- delafossite ScCuO₂ [R-3m, No. 166], Ge_Cu, substituted fraction x = 1/7: HSE06 hybrid DFT (remark: doubtful: a missing or small moment may come from starting with too little spin, or none) calculated largest spacing between adjacent energy levels near the Fermi level 1.925 eV, calculated gap between the highest occupied and lowest unoccupied levels 0.000 eV; vs experimental value: undoped ScCuO2 (3-layer polytype, R-3m): optical gap 3.88 eV (powder, UV-vis absorption spectra)